First-principles data

K2NiF4-type C2S (+2% (110) biaxial strain) was studied in LDA, where its effective mass of electrons equals 0.62 m_e.

Measurements on AuPb2 (I4/mcm) find a volume of 25.13 Å³/atom (diffraction). anyuiite (AuPb$_2$) was studied in AM05, where its cell volume per atom equals 25.7 Å³ per atom.

InKPI (space group R3m, No. 160) was studied in optB88-vdW (remark: doubtful), where its effective mass of electrons equals 0.13 m_e.

W$_4$S$_3$Se$_5$ (space group Cm, No. 8) (55% unlike-species pairs, Cm ordering) was studied in PBE (remark: doubtful: it includes the strain energy of another functional's geometry), where its ΔH$_f$ equals -0.66 eV per atom.

When PbSe0.5Te0.5 (alloy, Fm-3m) is measured, the band gap is 0.3 eV (300 K, optical gap). Within PBEsol, Pb$_2$SeTe (space group R$\bar{3}$m, No. 166) is found to have a calculated band gap E$_g$ of 0.42 eV.

Within PBEsol, a nanosheet of GeSSe (at the lattice parameters of SnSSe) (remark: doubtful) is found to have an E$_{vac}$ − E$_{VBM}$ of 6.31 eV.

WMo3Te8 (space group Pmm2) (+2% biaxial strain in the (010) plane, other dimensions held) was studied in rVV10, where its calculated lowest direct bandgap equals 0.777 eV.

NiPd (space group P$\bar{6}$m2, No. 187) was studied in SCAN, where its net magnetization equals 0.61 μB/atom.